| formula | space group | system | method | remark | result | experiment |
|---|---|---|---|---|---|---|
| ordered AlAs₀.₄Sb₀.₆ | Cm | - | HLE17 | - | calculated largest eigenvalue gap in the neighborhood of the Fermi level 1.382 eV; calculated occupied-unoccupied gap 1.382 eV | - |
| lithium chloride | P6₃/mmc | neutral Hᵢ, cell size N_atoms = 48 | DD-r²SCANH | doubtful | calculated largest eigenvalue gap in the neighborhood of the Fermi level 5.603 eV | undoped LiCl (rock-salt, Fm-3m): band gap 9.5 eV (approximate) |
| layered lithium niobite | - | Ir_Li, dopant: Ir, 5.56% | r²SCAN0 | - | calculated largest eigenvalue gap in the neighborhood of the Fermi level 3.160 eV; calculated occupied-unoccupied gap 3.160 eV; net spin magnetic moment per cell 2 Bohr magnetons; maximum local spin moment 1.494 Bohr magnetons | - |
| GaAl₂N₃ (gallium aluminum nitride) | I4̄m2 | - | HISS | - | calculated largest eigenvalue gap in the neighborhood of the Fermi level 5.163 eV; calculated occupied-unoccupied gap 5.163 eV | GaAl2N3 (alloy, P63mc): band gap 4.87 eV (film, optical transmittance and reflectance) |
| LaNa₂SbTe₄ | P2/m | I_Te (next to 1 La, 3 Na and 2 Sb), site fraction 1/16 | DFT (r2SCAN) | - | calculated largest eigenvalue gap in the neighborhood of the Fermi level 1.001 eV; calculated occupied-unoccupied gap 0.000 eV | - |
| Hg₂SiTe₄ | I4̄ | - | hybrid DFT (HSE06) | - | calculated largest eigenvalue gap in the neighborhood of the Fermi level 1.323 eV; calculated occupied-unoccupied gap 1.323 eV | - |
| PtHfS₃Se | - | two-dimensional (2D) nanosheet | HSEsol | - | calculated largest eigenvalue gap in the neighborhood of the Fermi level 1.599 eV; calculated occupied-unoccupied gap 1.599 eV | - |
| Ga₄GeSb₂Se | I4̄2m | Sn_Sb, site fraction 1/10 | DFT (r2SCAN) | - | calculated largest eigenvalue gap in the neighborhood of the Fermi level 0.244 eV; calculated occupied-unoccupied gap 0.000 eV | - |
| chalcopyrite ZnGeP2 | I-42d | - | optB88-vdW | - | calculated largest eigenvalue gap in the neighborhood of the Fermi level 1.264 eV; calculated occupied-unoccupied gap 1.264 eV | band gap 2.2 eV |
| ordered CuGa₀.₅Al₀.₅S₂ | I4̄2m | Cl_S, site fraction 1/16 | DD-RSH-CAM | doubtful | calculated largest eigenvalue gap in the neighborhood of the Fermi level 1.317 eV; net spin magnetic moment per cell 0.500 Bohr magnetons; maximum local spin moment 0.182 Bohr magnetons | - |
| spinel germanium nitride | - | Re_Ge (6-fold site), site fraction 1/12 | hybrid DFT (HSE06) | - | calculated largest eigenvalue gap in the neighborhood of the Fermi level 1.354 eV; calculated occupied-unoccupied gap 1.354 eV; net spin magnetic moment per cell 3 Bohr magnetons; maximum local spin moment 1.739 Bohr magnetons | - |
| InGa2Al3As6 | Pmm2 | Cd substituting for In, 1 in 4 | DFT (r2SCAN) | - | calculated largest eigenvalue gap in the neighborhood of the Fermi level 1.084 eV; calculated occupied-unoccupied gap 0.000 eV | - |
| AlB₂As₃ | P3m1 | - | hybrid DFT (HSE06) | - | calculated largest eigenvalue gap in the neighborhood of the Fermi level 0.988 eV; calculated occupied-unoccupied gap 0.988 eV | - |
| Bi4Sb2SeTe8 | P3m1 | neutral Te vacancy (site 2 of 8), 45-atom cell | DSH | - | calculated largest eigenvalue gap in the neighborhood of the Fermi level 0.605 eV; calculated occupied-unoccupied gap 0.605 eV | - |
| Ba₃Sc₄O₉ (barium scandium oxide) | R3̄m | Ti_Sc (site 2 of 2), site fraction 1/12 | hybrid DFT (HSE06) | - | calculated largest eigenvalue gap in the neighborhood of the Fermi level 2.921 eV; calculated occupied-unoccupied gap 1.980 eV; net spin magnetic moment per cell 1 Bohr magnetons; maximum local spin moment 0.707 Bohr magnetons | - |
| hexagonal GST-147 | - | Ru_Ge, site fraction 1/4 | hybrid DFT (HSE06) | - | calculated largest eigenvalue gap in the neighborhood of the Fermi level 0.496 eV; calculated occupied-unoccupied gap 0.496 eV | GeSb4Te7 (amorphous): optical gap 0.5 eV (film, optical transmission) |
| Cs2NaTlF6 | Fm-3m | - | r²SCANh | - | calculated largest eigenvalue gap in the neighborhood of the Fermi level 5.358 eV; calculated occupied-unoccupied gap 5.358 eV | - |
| Pb₅Sn₃Te₈ (lead tin telluride) | Cmmm | neutral V_Te (site 1 of 5), cell size N_atoms = 32 | hybrid DFT (HSE06) | - | calculated largest eigenvalue gap in the neighborhood of the Fermi level 0.891 eV; calculated occupied-unoccupied gap 0.891 eV | - |
| ScOF | Fddd | - | DFT (PBEsol) | - | calculated largest eigenvalue gap in the neighborhood of the Fermi level 4.749 eV; calculated occupied-unoccupied gap 4.749 eV | - |
| SiSbSe₃ | - | neutral Se_Si in a sheet, cell size N_atoms = 30 | DFT (PBEsol) | - | calculated largest eigenvalue gap in the neighborhood of the Fermi level 0.877 eV; calculated occupied-unoccupied gap 0.877 eV | - |
| CsKCdPb intermetallic | Ama2 | Ba_K, dopant: Ba, 12.5% | hybrid DFT (HSE06) | - | calculated largest eigenvalue gap in the neighborhood of the Fermi level 0.407 eV; calculated occupied-unoccupied gap 0.000 eV | - |
| YSc₄AlN₆ (yttrium scandium aluminum nitride) | Pm | neutral V_N (next to 6 Sc), cell size N_atoms = 24 | mTASK | - | calculated largest eigenvalue gap in the neighborhood of the Fermi level 0.746 eV; calculated occupied-unoccupied gap 0.000 eV | - |
| Mo₂WS₅Te | P3m1 | - | PBE0 | - | calculated largest eigenvalue gap in the neighborhood of the Fermi level 0.898 eV; calculated occupied-unoccupied gap 0.898 eV | - |
| Cd₅PbS₂Se₄ | Cm | neutral Hᵢ, cell size N_atoms = 36 | DFT (r2SCAN) | - | calculated largest eigenvalue gap in the neighborhood of the Fermi level 1.225 eV; calculated occupied-unoccupied gap 0.000 eV | - |
| spinel GeCu₂O₄ | I4₁/amd | - | hybrid DFT (HSE06) | - | calculated largest eigenvalue gap in the neighborhood of the Fermi level 3.185 eV; calculated occupied-unoccupied gap 3.185 eV; maximum local spin moment 0.762 Bohr magnetons | ordered moment 0.89 μB (for Cu, 2 K, neutron powder diffraction) |
| ordered Mg₂Sn₀.₅Si₀.₅O₄ | C2/m | neutral V_O (next to 3 Mg and 1 Si), cell size N_atoms = 28 | hybrid DFT (HSE06) | - | calculated largest eigenvalue gap in the neighborhood of the Fermi level 2.379 eV; calculated occupied-unoccupied gap 1.797 eV | - |
| InAlPSb | Pmc21 | - | AM05 | - | calculated largest eigenvalue gap in the neighborhood of the Fermi level 0.448 eV; calculated occupied-unoccupied gap 0.448 eV | - |
| RuCd2C6N6 | P-31m | P substituting for N, 1 in 18 | evGW@r²SCAN | - | calculated largest eigenvalue gap in the neighborhood of the Fermi level 4.292 eV; calculated occupied-unoccupied gap 4.292 eV | - |
| cubic perovskite thallium manganese chloride | - | Br_Cl, site fraction 1/18 | hybrid DFT (HSE06) | - | calculated largest eigenvalue gap in the neighborhood of the Fermi level 4.816 eV; calculated occupied-unoccupied gap 4.816 eV; net spin magnetic moment per cell 0.000 Bohr magnetons; maximum local spin moment 4.579 Bohr magnetons | - |
| BaAgF₅ (barium silver fluoride) | P1̄ | - | hybrid DFT (HSE06) | - | calculated largest eigenvalue gap in the neighborhood of the Fermi level 4.295 eV; calculated occupied-unoccupied gap 3.621 eV | - |
| AgNCO | Cmcm | - | mTASK | - | calculated largest eigenvalue gap in the neighborhood of the Fermi level 2.970 eV; calculated occupied-unoccupied gap 2.970 eV | optical gap 4.0 eV (optical) |
| Sr2SnO4 | P42/ncm | Hf substituting for Sn, 1 in 4 | HSEsol | - | calculated largest eigenvalue gap in the neighborhood of the Fermi level 4.947 eV; calculated occupied-unoccupied gap 4.947 eV | undoped Sr2SnO4 (Cmce): optical gap 4.6 eV (roughly, at an unstated temperature, by optical absorption) |